DFT results

SiO$_{4}$S in Pmc2$_{1}$, #26 by r2SCAN+rVV10 -> volume per atom 14.9 Å³ per atom
BiYBa$_{2}$O$_{6}$ in R-3, #148 by r2SCAN+rVV10 -> volume per atom 15.7 Å³ per atom [measured: BiYBa2O6 (Fm-3m): volume 15.73 Å³/atom (diffraction)]
CuSc3O5 in P3m1 by DFT-r2SCAN -> volume per atom 12.6 Å³ per atom
MoRuAu$_{2}$O$_{6}$ in P3, #143 by DFT-r2SCAN -> volume per atom 13.3 Å³ per atom
MgAl2SnO6 in Pna21 by DFT-r2SCAN -> volume per atom 10.5 Å³ per atom
AuGa3O6 in P4/mbm by DFT-r2SCAN -> volume per atom 11.5 Å³ per atom
SnCu$_{4}$O$_{4}$ in P2/c, #13 by r2SCAN+rVV10 -> volume per atom 12.9 Å³ per atom
RbZnSb in P-6m2 by r2SCAN+rVV10 -> volume per atom 32.9 Å³ per atom
Y9Fe4Ni2 in P-1 by DFT-r2SCAN -> volume per atom 23.7 Å³ per atom
RbLiFe2O4 in P21 by r2SCAN+U -> volume per atom 14.3 Å³ per atom
Ag4PtSe3 in P-1, no spin by r2SCAN+rVV10 -> volume per atom 21.0 Å³ per atom
Be$_{2}$La$_{2}$GeSi in P-6m2, #187 by DFT-r2SCAN -> volume per atom 20.8 Å³ per atom
SrZnNiO3 in Pmmm by r2SCAN+U -> volume per atom 12.1 Å³ per atom
Sn$_{2}$ZrO$_{6}$ in Pbcn, #60 by r2SCAN+rVV10 -> volume per atom 12.2 Å³ per atom
Ta$_{3}$B in Pmmm, #47 by DFT-r2SCAN -> volume per atom 14.7 Å³ per atom
MnZrGeN3 in P4/nmm by DFT-r2SCAN -> volume per atom 11.9 Å³ per atom
PtSiSb$_{2}$ in P2$_{1}$/c, #14 by r2SCAN+rVV10 -> volume per atom 23.0 Å³ per atom
Y2WN4 in Pnma by DFT-r2SCAN -> volume per atom 14.0 Å³ per atom
IrPt$_{2}$CoTe$_{6}$ in P2/m, #10 by r2SCAN+rVV10 -> volume per atom 23.5 Å³ per atom
GaFe$_{8}$Ge in P4/m, #83 by DFT-r2SCAN -> volume per atom 12.2 Å³ per atom
Y2MoO7 in P21212 by r2SCAN+rVV10 -> volume per atom 13.2 Å³ per atom
MnO2 in I4/m by DFT-r2SCAN -> volume per atom 11.1 Å³ per atom [measured: volume 11.43 Å³/atom (diffraction)]
WCuF$_{8}$ in P-1, #2 by r2SCAN+rVV10 -> volume per atom 14.0 Å³ per atom
LaMn2Au4 in I4/mmm by DFT-r2SCAN -> volume per atom 19.4 Å³ per atom
Sr$_{3}$Ba$_{2}$O$_{5}$ in R-3m, #166 by DFT-r2SCAN -> volume per atom 18.4 Å³ per atom
Y2RuO6 in P212121 by DFT-r2SCAN -> volume per atom 12.8 Å³ per atom
B26C in P-42m by SCAN -> volume per atom 7.1 Å³ per atom
CuAgSF$_{6}$ in P1, #1 by r2SCAN+rVV10 -> volume per atom 13.6 Å³ per atom
SnNbF6 in P-3 by r2SCAN+rVV10 -> volume per atom 15.5 Å³ per atom
AlMn$_{3}$LaN$_{4}$ in P-1, #2 by DFT-r2SCAN -> volume per atom 12.2 Å³ per atom
CaZn2CoTe4 in Pmn21 by DFT-r2SCAN -> volume per atom 29.2 Å³ per atom
CrB-type YGe by DFT-r2SCAN -> volume per atom 22.7 Å³ per atom